DFT-r2SCAN run on orthorhombic Ni3P10Si7 (C222, no. 21) finished: net magnetization = 0.00 μ_B/atom
DFT-PBEsol run on HfSiS (I4/mmm) finished: volume per atom = 16.2 Å^3/atom; vs measured: HfSiS (P4/nmm): volume 16.52 Å³/atom (diffraction)
DFT-r2SCAN run on hexagonal CaEr2Hg6 (P6/mmm, no. 191) (remark: 4f moments left out; the magnetic order is undecided) finished: largest atom-resolved magnetic moment = 0.09 Bohr magnetons, magnetisation μ0M = 0.02 T, magnitude of the spin polarization at the Fermi level = 18 %, energy of the lowest non-ferromagnetic order relative to the ferromagnetic state = 2 meV per magnetic atom
DFT-r2SCAN run on tolovkite (IrSSb) (P213, no. 198) finished: volume per atom = 18.7 Å^3/atom; vs measured: IrSSb (Pca21): volume 18.23 Å³/atom (diffraction)